DFT results

Ta2Mn3Al (space group Cmmm) by DFT (PBEsol) -> unit-cell parameter a 4.191 Å, cell parameter along the b axis 12.63 Å, unit-cell edge length c 3.031 Å, mass per unit volume 11.46 g/cm³, mean NN distance 2.563 Å, smallest first-neighbour distance of aluminum 2.586 Å
TaAlPb2O6 (space group R-3) by DFT (LDA) (remark: doubtful: it includes the strain energy of another functional's geometry) -> enthalpy of formation -2.5 eV/atom
CuPtIr2 (space group P4/mmm) by DFT (r2SCAN) -> mass per unit volume 19.26 g/cm³, mean NN distance 2.654 Å, unit-cell parameter a 2.739 Å, unit-cell edge length c 7.391 Å, Cu-site bond length averaged over the 12 nearest neighbours 2.667 Å
GaCoRuZr (space group F-43m) by AM05 -> DOS near E_F (about ±0.2 eV) 0.150 states/eV per atom
CdZn2HgTe4 (space group I-4) by sX-LDA -> computed direct band gap 1.125 eV
NbV2Ge6 (space group C222) by DFT (PBEsol) -> volume 15 Å³ per atom
LiNbO3-type magnesium titanate (space group R3c) by SevenNet-0 (machine-learned potential) -> bulk modulus B 151 GPa; vs measured: MgTiO3 (R-3): bulk modulus 161 GPa (single crystal, high-pressure single-crystal X-ray diffraction)
L12 Ir3Ti, at 8 GPa by DFT (r2SCAN) -> unit-cell parameter a 3.821 Å, mass per unit volume 18.60 g/cm³, mean NN distance 2.702 Å, smallest first-neighbour distance of iridium 2.702 Å, distance from Ir to its farthest first-shell neighbor 2.702 Å, volume strain ε_V -2.346 %; vs measured: Ir3Ti (Pm-3m) at ambient pressure: a = 3.845 Å (diffraction)
CoCaGe (space group P4/nmm), at 6 GPa by hybrid DFT (HSE06) -> elastic stiffness coefficient c33 132.5 GPa, elastic stiffness coefficient c44 44.37 GPa, VRH Poisson's ratio 0.253, longitudinal wave velocity of the polycrystalline aggregate 5.716 km/s, shear sound speed (polycrystalline) 3.289 km/s, Debye temperature from elastic constants 420.1 K
Ir3CoGe2 (space group P-6m2), in the PtIr3Ge2 lattice by BEEF-vdW -> DOS near E_F (about ±0.2 eV) 0.715 states/eV per atom
C6H5NO3 (space group P21/m), at 1 GPa by rev-vdW-DF2 -> computed electronic band gap 2.6 eV
Al4CoSc2Ge2 (space group I4/mmm), (100) plane strained biaxially by -2.4% by DFT (PBEsol) -> volume 16 Å³ per atom
PtHf2Si2 (space group C2/m) by PET-OMat-S (machine-learned potential) -> bulk modulus B 167 GPa
ZnAuY4 (space group P4/mmm) by DFT (r2SCAN) -> unit-cell parameter a 3.570 Å, unit-cell edge length c 12.65 Å, mass per unit volume 6.364 g/cm³, mean NN distance 3.071 Å, smallest first-neighbour distance of zinc 3.058 Å, distance from Zn to its farthest first-shell neighbor 3.058 Å
ZnSbAs (space group P3m1) by DFT (PBEsol) -> DOS near E_F (about ±0.2 eV) 0.377 states/eV per atom, average electron speed at the Fermi level 9.413 10⁵ m/s
PtBa4 (space group Pm-3m) by DFT (PBEsol) -> lowest optical phonon frequency at Γ (imaginary shown as negative) 41.78 cm⁻¹
B2 iron monosilicide by hybrid DFT (HSE06) -> DOS near E_F (about ±0.2 eV) 0.040 states/eV per atom
Sr2Zn2As3 (space group C2/m), -1.2% biaxial strain in the (001) plane by DFT (r2SCAN) -> volume 24 Å³ per atom; vs measured: unstrained Sr2Zn2As3 (C2/m): volume 23.86 Å³/atom (173 K, diffraction)
Pt2La3CaSi2 (space group P1) by PET-MAD-S 1.6 (machine-learned potential) -> shear sound speed (polycrystalline) 1.681 km/s, Debye temperature from elastic constants 191.8 K
Co5Al (space group P4/mmm) by PET-OMat-S (machine-learned potential) (remark: doubtful: the cell is unstable against strain in DFT) -> bulk modulus B 175 GPa
W4Ni3 (space group P6/mmm) by MACE-MPA-0 (machine-learned potential) -> enthalpy of formation 0.0 eV/atom
AlIr6Zr (space group P4/mmm) by DFT (r2SCAN) -> bulk modulus B 295 GPa
Ru4SiGe (space group Pmn21) by DFT (PBEsol) -> DOS near E_F (about ±0.4 eV) 0.827 states/eV per atom
Al2Co3Nb (space group P4/mmm) by DFT (PBEsol) -> enthalpy of formation -0.5 eV/atom